We ran DFT-PBEsol on Al3 As1 P1 Sb1 in C2221 and found that its atomic volume is 23.9 Å³ per atom.

When Ga2 Ge1 Se1 in I-42d is calculated with PET-OMAD-S (machine-learned potential), the atomic volume is 23.6 Å³ per atom.

We ran DFT-PBEsol on Ruddlesden-Popper Ba2SnO4 in I4/mmm and found that its atomic volume is 16.2 Å³ per atom. Measurements on Ba2SnO4 (I4/mmm) find a volume of 16.17 Å³/atom (diffraction).

We ran MACE-MPA-0 (machine-learned potential) on SrSe in P63/mmc and found that its atomic volume is 31.5 Å³ per atom. When SrSe (Fm-3m) is measured, the volume is 30.23 Å³/atom (diffraction).

We ran DFT-HSE06 on Br3 Cs1 Cu1 Fr3 in Amm2 and found that its atomic volume is 52.9 Å³ per atom.

We ran DFT-PBEsol on Mo1 Ta3 W2 in P3m1 and found that its atomic volume is 16.4 Å³ per atom.

We ran rev-vdW-DF2 on ordered NbSnTe1.5S1.5Se in Cm and found that its atomic volume is 26.1 Å³ per atom.

When WReS2Se2 in Cm is calculated with DFT (LDA), the atomic volume is 18.1 Å³ per atom.